According to r²SCAN0, red bronze KMo3O9 has a theoretical smallest direct band-gap energy Eg,dir of 1.78 eV. According to r²SCANh, thallium tetrathiophosphate (Tl3PS4) [#62] has a theoretical smallest direct band-gap energy Eg,dir of 2.99 eV. Experiment gives it a band gap of 2.0 eV (from S K emission and absorption edges, error 0.2 eV, X-ray emission and absorption). According to HSE06, corrected for spin-orbit coupling, fluorite thorium oxide has a theoretical smallest direct band-gap energy Eg,dir of 6.19 eV. As measured, ThO2 (Fm-3m) has a band gap of 5.5 eV (approximate). According to B3LYP, Ca4GdO(BO3)3 [Cm] has a theoretical smallest direct band-gap energy Eg,dir of 6.38 eV. At the G0W0 from r²SCAN level, O3-lithium cobaltate (on the r2SCAN+U structure) shows a theoretical smallest direct band-gap energy Eg,dir of 2.99 eV. According to PBE0, platinum(IV) selenide (PtSe2) [#164] (remark: it relaxed far from the starting structure) has a theoretical smallest direct band-gap energy Eg,dir of 2.43 eV. At the LC-ωPBE level, marcasite-type RuP2 [Pnnm] (on the r2SCAN structure) shows a theoretical smallest direct band-gap energy Eg,dir of 6.31 eV. According to DFT-LDA, half-Heusler HoNiSb (remark: 4f levels left out) has a theoretical smallest direct band-gap energy Eg,dir of 1.31 eV. At the BLYP level, Cs2CrO4 [Pnma] shows a theoretical smallest direct band-gap energy Eg,dir of 3.02 eV. According to QSGW with the vertex, antimony telluride iodide (SbTeI) [#12] (on the r2SCAN+rVV10 structure) has a theoretical smallest direct band-gap energy Eg,dir of 1.84 eV. According to mTASK, La2Ti2O7 [P21] (on the r2SCAN structure) has a theoretical smallest direct band-gap energy Eg,dir of 3.98 eV. Measurements on it find a band gap of 3.8 eV (monoclinic perovskite). According to AM05, alpha-caesium antimony chloride [#150] has a theoretical smallest direct band-gap energy Eg,dir of 2.55 eV. In experiments on Cs3Sb2Cl9 (orthorhombic beta phase, Pnma), the optical gap is 2.86 eV (UV-vis absorption).